DFT results

## magnesium molybdate in C2/c, monoclinic
HSE06+D3 results
volume: 11.9 Å³/atom
experiment: MgMoO4 (C2/m): volume 13.23 Å³/atom (293 K, diffraction)

## Hf4Ir4Co2Ni2AlGa3 in Fmm2, orthorhombic
PBEsol results
volume: 14.6 Å³/atom

## NiCu2Zn3 in P-3m1
r2SCAN results
volume: 12.1 Å³/atom

## TaNb2 in I4/mmm
r2SCAN results
volume: 18.0 Å³/atom

## Ba4CuZn in P4/mmm, tetragonal
r2SCAN results
volume: 42.2 Å³/atom

## Au2Sn in I4/mmm, tetragonal
r2SCAN results
volume: 20.1 Å³/atom

## La2CeIn2 in Immm, orthorhombic
PBEsol results
volume: 29.8 Å³/atom

## Na3Ba3SbBi2 in P-62m, hexagonal
vdW-DF-cx results
volume: 35.6 Å³/atom

## ε-FeSi-type nickel monosilicide
r2SCAN results
volume: 11.1 Å³/atom
experiment: NiSi (Pnma): volume 12.15 Å³/atom (diffraction)

## Li2Cd2Ag in P4/m, tetragonal
r2SCAN results
volume: 17.8 Å³/atom

## Ti2Co3Si in P63/mmc
PBEsol results
volume: 11.9 Å³/atom

## Ga2AlPAs2 in Imm2, orthorhombic
PBEsol results
volume: 21.9 Å³/atom

## Co2PtCu4 in P1
MACE-MPA-0 (machine-learned potential) results
volume: 12.3 Å³/atom

## Rb4NaAgLi2Te4 in I-42m, tetragonal
LDA results
volume: 31.0 Å³/atom

## Al2PbBr6 in R3, rhombohedral
r2SCAN+D3(BJ) results
volume: 33.4 Å³/atom

## ordered Ta0.8Nb0.2W in Cmmm, orthorhombic
PET-MAD-S 1.6 (machine-learned potential) results
volume: 16.9 Å³/atom

## silver(I) nitrate in P2_12_12, orthorhombic
r2SCAN results
volume: 13.2 Å³/atom
experiment: AgNO3 (Pbca): volume 12.97 Å³/atom (diffraction)

## ZnCd2In3P3Se3 in Cm, monoclinic
PET-MAD-S 1.6 (machine-learned potential) results
volume: 26.2 Å³/atom

## HfZrSn in P4/nmm, tetragonal
PBEsol results
volume: 22.0 Å³/atom

## Mg2FeGa3 in Cmcm, orthorhombic
r2SCAN results
volume: 16.3 Å³/atom

## Be3HgMgZnTe6 in Cm, monoclinic
MACE-MPA-0 (machine-learned potential) results
volume: 28.0 Å³/atom

## Mo6Co in I4/mmm
EAM (force field) results
volume: 15.2 Å³/atom

## Ir6Rh6Ti3Al in Fmm2, orthorhombic
PET-OMAD-S (machine-learned potential) results
volume: 13.8 Å³/atom

## aluminum(II) oxide in I4/mmm, tetragonal
HSE06 results
volume: 12.7 Å³/atom

## TiGe2 in P6222
PBEsol results
volume: 15.5 Å³/atom
experiment: TiGe2 (Fddd): volume 15.97 Å³/atom (diffraction)

## BeAg2SiTe4 in Fmm2, orthorhombic
PET-OMat-S (machine-learned potential) results
volume: 28.8 Å³/atom

## CdSbAsO5 in P-1, triclinic
PBEsol results
volume: 14.2 Å³/atom

## Zn4Si4Bi6SbP in P1
PBEsol results
volume: 28.0 Å³/atom

## zirconium digermanide in P2_1/m, monoclinic
PBEsol results
volume: 17.8 Å³/atom
experiment: ZrGe2 (Cmcm): volume 17.78 Å³/atom (diffraction)

## Li3AgLu4Te8 in P-3m1
r2SCAN results
volume: 27.8 Å³/atom

## TiSnS2Se2 in C2/m, monoclinic
r2SCAN+D3(BJ) results
volume: 23.2 Å³/atom

## MnGa2O4 in C2/m
PBEsol results
remark: not the ground state
volume: 10.7 Å³/atom